DFT results

Al2AsBi (R3m), (11-20) surface, 8.5 Å film
functional: HSE06
ionization energy: 4.99 eV

YAl2N3 (P21/m), (100) surface plane, 16.7 Å film
functional: AM05
ionization energy: 2.31 eV

Au2O3 (auric oxide) (Fdd2), (010) surface plane, 9.6 Å film
functional: PBEsol
ionization energy: 6.56 eV

GaAl2AsSb2 (P3m1), (11-20) surface plane, 4.3 Å film
functional: revPBE
ionization energy: 5.07 eV

h-tungsten(VI) oxide (P6/mmm), (11-20) surface plane, 8.6 Å film
functional: PBEsol
remark: doubtful: the cells may differ in a second way, such as a distortion that only some of them made, so their differences needn't come from the stated change
ionization energy: 6.87 eV

InGaSeTe, free-standing 2D crystal
functional: WC
remark: doubtful
ionization energy: 4.85 eV

CoNiB2 (Amm2), (110) surface plane, 4.1 Å film
functional: PBEsol
ionization energy: 5.41 eV

PdPtCl4 (Pc), free-standing 2D crystal, 1 layer
functional: LDA
remark: doubtful
ionization energy: 6.35 eV

aragonite-type strontium carbonate, (010) surface plane, 10.3 Å film
functional: LDA
ionization energy: 6.31 eV

Al2AsSb (P3m1), (11-20) surface plane, 4.2 Å film
functional: HSEsol
ionization energy: 5.94 eV

beta-tin(IV) nitride, (0001) surface plane, 6.9 Å film
functional: PBE
ionization energy: 5.81 eV
experiment: Sn3N4 (Fd-3m): ionisation energy = 5.9 eV (film)

rock-salt lead(II) selenide (Fm-3m), (001) surface plane, 15.3 Å film
functional: PBEsol
ionization energy: 4.44 eV

monoclinic InSe (C2/m), sheet, 3 layers
functional: HSE06@PBE
ionization energy: 5.84 eV

beta-gallium(II) selenide (P63/mmc), free-standing 2D crystal, 1 layer
functional: HSE06@PBE
ionization energy: 6.25 eV
experiment: GaSe (P-6m2): ionisation energy = 5.4 eV (ultraviolet photoemission in ultrahigh vacuum)

LaH2F (P6/mmm), (11-20) surface plane, 4.1 Å film
functional: PBE+D3(BJ)
ionization energy: 4.85 eV

rutile-type silicon dioxide, (100) surface plane, 14.7 Å film
functional: LAK
ionization energy: 9.09 eV
experiment: SiO2 (amorphous): ionisation energy = 9.4 eV